Task: estimate the DFT-PBEsol result for Ga2Y3N5 (C2/m).
Answer: hole effective mass m<sub>h</sub>* harmonically averaged over directions 0.489 m_0

Q: What does DFT (LDA) give for Nb2Os (P-3m1)?
A: The density of electronic states g(E) within roughly 0.2 eV on either side of the Fermi level is 0.621 states/eV per atom and the Fermi velocity averaged over the Fermi surface is 5.762 10⁵ m/s.

Task: estimate the DFT-PBEsol result for θ-tantalum(III) nitride (under +2.25% shear between [1-100] and [11-20]).
Answer: density of electronic states g(E) within roughly 0.2 eV on either side of the Fermi level 0.031 states/eV per atom, strain energy per atom 3.844 meV per atom and shear stress τ 5.238 GPa

Task: estimate the SG4 result for Ca<sub>2</sub>Ni<sub>2</sub>O<sub>5</sub> (P4/mmm) (+3.6% equibiaxial strain in (110)).
Answer: mean atomic volume 12 Å³/atom

Task: estimate the r2SCAN+D3(BJ) result for As<sub>3</sub>SbSTe<sub>5</sub> (R3m).
Answer: mean atomic volume 27 Å³/atom

Q: What does DFT-HSE06 give for CaC4O4 (I41/amd)?
A: The computed direct band gap is 5.572 eV.

Task: estimate the DFT-r2SCAN result for CrSn<sub>2</sub>O<sub>6</sub> (P4<sub>2</sub>/mnm) (-0.8% uniaxial strain parallel to [110]).
Answer: mean transverse strain ε<sub>trans</sub> 0.129 %

Task: estimate the DFT-HSE06 result for Ti<sub>7</sub>Ga<sub>2</sub>O<sub>6</sub> (C2/m).
Answer: density of electronic states g(E) within roughly 0.4 eV on either side of the Fermi level 0.236 states/eV per atom

Q: What does DFT-r2SCAN give for HgGaSe<sub>2</sub> (I4/mcm) (at 8 GPa)?
A: The computed VBM–CBM gap is 0.0 eV.

Task: estimate the DFT-r2SCAN result for La<sub>2</sub>Pt (R-3m) (remark: doubtful: it relaxed to a cell whose proportions differ from the given one's by over 8%).
Answer: density of electronic states g(E) within roughly 0.2 eV on either side of the Fermi level 1.121 states/eV per atom and Fermi velocity averaged over the Fermi surface 3.251 10⁵ m/s

Q: What does SevenNet-0 (machine-learned potential) give for ordered CdS<sub>0.25</sub>Te<sub>0.75</sub> (P3m1)?
A: The G<sub>H</sub> is 8.99 GPa, the isotropic Young's modulus in the Voigt–Reuss–Hill (VRH) scheme is 24.81 GPa, the elastic constant C<sub>11</sub> is 45.24 GPa, the elastic constant C<sub>12</sub> is 29.82 GPa, the elastic constant C<sub>13</sub> is 26.67 GPa and the elastic constant C<sub>33</sub> is 53.34 GPa.

Task: estimate the DFT-HSE06 result for ordered Cd<sub>0.8</sub>Zn<sub>0.2</sub>Se<sub>0.2</sub>Te<sub>0.8</sub> (R3m).
Answer: computed direct band gap 1.304 eV

Q: What does MACE-MPA-0 (machine-learned potential) give for silicon(IV) oxide (SiO<sub>2</sub>) (I4<sub>1</sub>/amd) (+1% uniaxial strain parallel to [100])?
A: The mean atomic volume is 21 Å³/atom.
As measured, unstrained SiO2 (P3221) has a volume of 12.56 Å³/atom (diffraction).

Task: estimate the DFT-r2SCAN result for CsRbPdC<sub>2</sub> (P3m1).
Answer: G<sub>H</sub> 12.65 GPa, isotropic Young's modulus in the Voigt–Reuss–Hill (VRH) scheme 33.61 GPa, elastic constant C<sub>11</sub> 33.80 GPa, elastic constant C<sub>12</sub> 18.23 GPa and elastic constant C<sub>13</sub> 10.94 GPa

Task: estimate the r2SCAN+D3(BJ) result for Hf3SSe3Te2 (Cm) (-1.6% biaxial strain in the (100) plane).
Answer: unit-cell edge length a 14.41 Å, cell parameter along the b axis 3.744 Å, unit-cell parameter c 9.164 Å, density ρ 7.441 g/cm³, mean distance to the closest neighbouring atom 2.656 Å and smallest first-neighbour distance of sulfur 2.522 Å

Task: estimate the DFT-r2SCAN result for Eu2Pd2Ag (C2/c).
Answer: K<sub>0</sub> 64 GPa

Task: estimate the TASK result for NaNCO (Cmcm) (at 8 GPa).
Answer: effective mass of electrons 1.41 m_0

Task: estimate the DFT-HSE06 result for Mg4Pd3Zn (R-3m).
Answer: mean atomic volume 16 Å³/atom

Q: What does DFT-r2SCAN give for CoIn<sub>3</sub> (P4<sub>2</sub>/mnm)?
A: The unit-cell edge length a is 6.811 Å, the unit-cell parameter c is 7.083 Å, the density ρ is 8.154 g/cm³, the mean distance to the closest neighbouring atom is 2.596 Å, the smallest first-neighbour distance of indium is 2.584 Å and the longest In bond length in the first coordination shell is 2.703 Å.
In experiments on it, a = 6.828, c = 7.091 Å (single crystal, single-crystal XRD).

Q: What does DFT-r2SCAN give for Ta4AuC2Sb (P-6m2) (on the lattice of Ta4AuC2As)?
A: The density of electronic states g(E) within roughly 0.2 eV on either side of the Fermi level is 0.230 states/eV per atom.

Q: What does AM05 give for Sr<sub>2</sub>SnTe<sub>5</sub> (Cm)?
A: The computed VBM–CBM gap is 0.0 eV.

Task: estimate the DFT-PBEsol result for Mn<sub>3</sub>CdO<sub>4</sub> (R-3m).
Answer: formation energy from the elements -1.1 eV atom⁻¹

Q: What does PBEsol+SOC give for NdIr2Cd (Pmma) (on the lattice of NdCo2Cd) (remark: 4f levels left out)?
A: The computed VBM–CBM gap is 0.0 eV.

Q: What does MACE-MPA-0 (machine-learned potential) give for Cd<sub>5</sub>HgSTe<sub>5</sub> (Pmm2)?
A: The formation energy from the elements is -0.5 eV atom⁻¹.